Computed values

monoclinic Ge1 Re1 S2 Te1 [P2_1/c] | vdW-DF-cx | average volume per atom 21.7 Å³/atom
rhombohedral N4 Ti1 W1 Zn2 [R3m] | r2SCAN meta-GGA | average volume per atom 10.5 Å³/atom
orthorhombic Ga1 Sc1 Se1 Te2 [Cmc2_1] | r2SCAN+rVV10 | average volume per atom 29.0 Å³/atom
orthorhombic B1 Ga6 [Pma2] | r2SCAN meta-GGA | average volume per atom 17.5 Å³/atom
tetragonal Ca1 Ge1 P2 [I-42d] | r2SCAN+rVV10 | average volume per atom 22.7 Å³/atom
Tl2Hg3Te4 [C2/c] | r2SCAN+rVV10 | average volume per atom 32.2 Å³/atom [expt.: volume = 31.42 Å³/atom (293 K, diffraction)]
Sb2SiSe5 [C2/m] | HSE06+D3 | average volume per atom 25.8 Å³/atom
rhombohedral Ni1 Rh2 Sb3 [R-3c] | r2SCAN+rVV10 | average volume per atom 18.4 Å³/atom
Sr3Al3TaSi2O14 [P321] | r2SCAN meta-GGA | average volume per atom 12.8 Å³/atom
triclinic Mo1 N5 Zr3 [P-1] | r2SCAN meta-GGA | average volume per atom 11.7 Å³/atom
Rb5ZnGeBr3 [P21/m] | r2SCAN meta-GGA | average volume per atom 40.6 Å³/atom
orthorhombic Ba3 H2 O6 Ti3 [Cmcm] | r2SCAN meta-GGA | average volume per atom 14.6 Å³/atom
Fe5Be2Si [I4/mcm] | r2SCAN meta-GGA | average volume per atom 10.5 Å³/atom
cubic Mn1 Rh2 S4 [Fd-3m] | r2SCAN+rVV10 | average volume per atom 17.7 Å³/atom
tetragonal Br1 H1 O1 Sn1 [P4_2/nmc] | r2SCAN+rVV10 | average volume per atom 21.4 Å³/atom
Fe4AlGeO8 [Cm] | r2SCAN meta-GGA | average volume per atom 10.4 Å³/atom
monoclinic Au1 Cr2 O4 Sb1 [P2_1/c] | r2SCAN+U+rVV10 | average volume per atom 12.8 Å³/atom
orthorhombic Ba2 Sn1 [Pnma] | r2SCAN meta-GGA | average volume per atom 44.4 Å³/atom
triclinic La1 S4 V1 [P1] | r2SCAN+rVV10 | average volume per atom 22.0 Å³/atom
monoclinic Ni2 O5 Si1 [P2_1/c] | r2SCAN+U | average volume per atom 10.8 Å³/atom
orthorhombic Na1 O3 Ru1 [Imma] | r2SCAN meta-GGA | average volume per atom 10.8 Å³/atom
CrVF7 [P-1] | r2SCAN+U+rVV10 | average volume per atom 12.3 Å³/atom
tetragonal Ir2 O6 W1 [P4_2/mnm] | HSE06 hybrid DFT | average volume per atom 10.9 Å³/atom
Fe2(S2)(SO4)2·22H2O [P-1] | HSE06+D3 | average volume per atom 9.4 Å³/atom